{"formula": "tetragonal Zr2FePtSb2", "sg": "#122", "case": "p-type conduction", "xc": "HSE06+SOC", "thermopower S with 1e+18 carriers/cm³ at 300 K [uV/K]": 673, "thermopower S with 1e+19 carriers/cm³ at 300 K [uV/K]": 475, "thermopower S with 1e+20 carriers/cm³ at 300 K [uV/K]": 278, "thermopower S with 1e+21 carriers/cm³ at 300 K [uV/K]": 109}
{"formula": "triclinic VP2S6", "sg": "#1", "case": "at 300 K", "xc": "r2SCAN+rVV10", "frequency below which phonons contribute 50% of κL in 100 nm grains [cm^-1]": 66, "frequency below which phonons contribute 90% of κL in 100 nm grains [cm^-1]": 134}
{"formula": "rhombohedral SrCaTeSe", "sg": "#160", "xc": "r2SCAN+rVV10 and r2SCAN", "second-order elastic constant C11 [GPa]": 79.2, "second-order elastic constant C12 [GPa]": 22.7, "second-order elastic constant C13 [GPa]": 29.6, "second-order elastic constant C33 [GPa]": 73.5, "second-order elastic constant C44 [GPa]": 36.7, "second-order elastic constant C14 [GPa]": 9.8}
{"formula": "orthorhombic PbFeO(BO3)", "sg": "#62", "case": "at 600 K", "xc": "r2SCAN+U", "frequency below which phonons contribute 50% of κL in 100 nm grains [cm^-1]": 46, "frequency below which phonons contribute 90% of κL in 100 nm grains [cm^-1]": 273}
{"formula": "orthorhombic BaCaMgAs2", "sg": "#36", "case": "p-type conduction", "xc": "HSE06+SOC", "thermopower S with 1e+18 carriers/cm³ at 300 K [uV/K]": 400, "thermopower S with 1e+19 carriers/cm³ at 300 K [uV/K]": 212, "thermopower S with 1e+20 carriers/cm³ at 300 K [uV/K]": 77, "thermopower S with 1e+21 carriers/cm³ at 300 K [uV/K]": 28}
{"formula": "monoclinic Cu2HgSnTe2Se2", "sg": "#5", "case": "at 300 K", "xc": "r2SCAN+rVV10", "median heat-carrier MFP [nm]": 57, "κ-weighted median phonon speed [km s⁻¹]": 1.7, "median lifetime of heat-carrying phonons [ps]": 36}
{"formula": "orthorhombic YScS3", "sg": "#62", "case": "at 300 K", "xc": "r²SCAN", "frequency at 50% cumulative lattice thermal conductivity [cm^-1]": 58, "frequency at 90% cumulative lattice thermal conductivity [cm^-1]": 229}
{"formula": "tetragonal Ba2ZnS2F2", "sg": "#115", "xc": "r²SCAN", "rms displacement of Ba along c at 298 K [Å]": 0.101, "rms thermal displacement of Ba atoms normal to the c axis at 298 K [Å]": 0.089, "rms displacement of Zn along c at 298 K [Å]": 0.093, "rms thermal displacement of Zn atoms normal to the c axis at 298 K [Å]": 0.108, "rms displacement of S along c at 298 K [Å]": 0.102, "rms thermal displacement of S atoms normal to the c axis at 298 K [Å]": 0.097}
{"formula": "rhombohedral Co10Ge3O16", "sg": "#166", "xc": "r2SCAN+U", "mean atomic volume [A^3/atom]": 10.2, "measured": "volume = 10.18 Å³/atom (295 K, diffraction)"}
{"formula": "cubic MgTiRhAl", "sg": "#216", "xc": "r²SCAN", "powder SHG coefficient [pm/V]": 45.7, "maximum second-order NLO coefficient d for co-polarized fundamental and SH waves [pm/V]": 62.4, "index of refraction (n)": 4.641, "Miller δ [pm/V]": 0.005}
{"formula": "monoclinic Pr3AsS5Cl2", "sg": "#9", "xc": "r²SCAN", "remark": "without LO-TO splitting", "top zone-centre optical mode [cm^-1]": 369}
{"formula": "kotoite-type Ni3(BO3)2", "case": "at 600 K", "xc": "r2SCAN+U", "lattice contribution to the thermal conductivity parallel to a [W/m·K]": 6.1, "lattice thermal conductivity along the b axis [W/m·K]": 5.3, "κL along c [W/m·K]": 5.9}
{"formula": "orthorhombic YRh3Si2", "sg": "#74", "xc": "r²SCAN", "electrical resistivity along the a axis at 300 K [μΩ·cm]": 12, "b-axis resistivity at 300 K [μΩ·cm]": 44, "resistivity ρc at T = 300 K [μΩ·cm]": 45}
{"formula": "CdGaPS", "sg": "R3m", "xc": "r2SCAN+SOC", "intrinsic electrical conductivity divided by the relaxation time at 900 K [×10¹⁸ per Ω m s]": 0.00016}
{"formula": "alpha-Cu2P2O7", "sg": "C2/c", "xc": "r2SCAN and HSE06", "electronic contribution to the dielectric constant": 3.06, "ε_ionic": 3.90, "index of refraction (n)": 1.75, "optical anisotropy Δn": 0.157, "sub-bandgap reflectance": 0.074, "αel [Å³ per formula unit]": 12.0}
{"formula": "orthorhombic BaIrAl2", "sg": "#63", "xc": "PBEsol+SOC", "superconducting energy gap [meV]": 0.053, "λL [nm]": 74, "ξ [nm]": 1200, "Sommerfeld constant γ including the electron-phonon factor (1 + λ) [mJ/(K² mol of formula units)]": 6.6, "N_↑(EF) + N_↓(EF) [per eV per atom]": 0.49, "ħω_p [eV]": 3.2}